compound; symmetry; system; experimental value; theory; theoretical band gap [eV]
BiNaK2; P63/mmc; (0001) biaxial strain, ε = -3%; -; r2SCAN meta-GGA; 0.4
post-perovskite magnesium metasilicate; -; under +1.12% shear between [010] and [100]; unstrained MgSiO3 (enstatite, Pbca): band gap = 8.8 eV (300 K, normal-incidence specular reflectance); DFT-LDA; 5.3
NaFr2H3; I4/mmm; -; -; HSE06 hybrid DFT; 3.3
VMoS3Se; P3m1; -; -; rVV10; 0.0
zinc orthosilicate; I-42m; [001] axis strained by +1%, remaining dimensions unchanged; unstrained Zn2SiO4 (willemite, R-3): band gap = 5.4 eV; LDA+U; 3.5
Ru3NbB; Pm-3m; -; -; DFT (PBEsol); 0.0
HgCd4Te5; I-4m2; -; HgCd4Te5 (alloy, F-43m): band gap = 1.05 eV (300 K, optical transmission); HISS; 1.4
AlInPt2Mg4; P-6m2; -; -; HSE06 hybrid DFT; 0.0
BiK2Cs; Immm; -; -; r2SCAN+rVV10; 0.9
Ba2Se2S; P-1; -; -; r2SCAN meta-GGA; 1.8
AlCo3; I4/mmm; -; -; HSE06 hybrid DFT; 0.0
Mg2Sr3BaSb4; Cm; -; -; evGW@r2SCAN; 1.6